First-principles data

P2Sr2Zn [Pmmn] by HSE06 hybrid DFT => volume 25 Å³ per atom
MnNi2O4 [Cmmm] by r2SCAN meta-GGA => volume 10 Å³ per atom
LiRhS2 [P-3m1] by r2SCAN meta-GGA => volume 16 Å³ per atom
Hg7O36Sr5Ti12 [Immm] by r2SCAN meta-GGA => volume 12 Å³ per atom
Al2B4MoTc3 [Amm2] by HSE06 hybrid DFT => volume 10 Å³ per atom
InLa6Tl [Fm-3m] by r2SCAN+rVV10 => volume 32 Å³ per atom
AsPtSc [F-43m] by r2SCAN meta-GGA => volume 19 Å³ per atom
gallium phosphate [Imma] by r2SCAN meta-GGA => volume 12 Å³ per atom [lab value: GaPO4 (P3121): volume = 12.60 Å³/atom (173 K, diffraction)]
Pd2BiSb [P-6m2] by r2SCAN meta-GGA => volume 23 Å³ per atom
BaGa3In6Ir2 [P6/mmm] by r2SCAN meta-GGA => volume 22 Å³ per atom
SSeZn2 [P-4m2] by r2SCAN meta-GGA => volume 21 Å³ per atom
LaSi2Y2 [I4/mmm] by r2SCAN meta-GGA => volume 27 Å³ per atom
Al2BaGa3 [I4/mmm] by r2SCAN meta-GGA => volume 23 Å³ per atom
Cl2LiSeY [Cmcm] by r2SCAN meta-GGA => volume 22 Å³ per atom
Co2LiMgP2 [P-3m1] by DFT (PBE) => volume 13 Å³ per atom
BaCu2O5Sm [P4/mmm] by r2SCAN meta-GGA => volume 13 Å³ per atom
sodium cuprate(III) [C2/m] by r2SCAN meta-GGA => volume 11 Å³ per atom [lab value: volume = 11.44 Å³/atom (diffraction)]
Sr4Re7O28Br [P2], no spin by r2SCAN meta-GGA => volume 22 Å³ per atom
La2Ni2Sn [Cmmm] by r2SCAN meta-GGA => volume 23 Å³ per atom
Br8NaNb [P-1], spin polarisation off by optB86b-vdW => volume 33 Å³ per atom
Li4ScTeBr5 [C2/m] by HSE06 hybrid DFT => volume 25 Å³ per atom
AsBeHf [P63/mmc] by r2SCAN meta-GGA => volume 15 Å³ per atom
AuCs3Ge4 [Pmmn] by r2SCAN meta-GGA => volume 37 Å³ per atom [lab value: volume = 35.69 Å³/atom (diffraction)]
ClIZr [R3m] by HSE06+D3 => volume 24 Å³ per atom
Li2O6TeTi [Pnn2] by r2SCAN+rVV10 => volume 10 Å³ per atom
AlO2Pt [R-3m] by r2SCAN meta-GGA => volume 10 Å³ per atom
Cd2PtSr [Cmcm] by r2SCAN meta-GGA => volume 24 Å³ per atom
RhSi2Tc [P21] by DFT (PBE) => volume 14 Å³ per atom
S3TaTi2 [P-6m2] by r2SCAN meta-GGA => volume 15 Å³ per atom
HMgP [Ama2] by r2SCAN meta-GGA => volume 18 Å³ per atom
B2Na [P6/mmm] by r2SCAN meta-GGA => volume 11 Å³ per atom
beta-tin selenide by r2SCAN+rVV10 => volume 26 Å³ per atom [lab value: SnSe (Fm-3m): volume = 27.27 Å³/atom (diffraction)]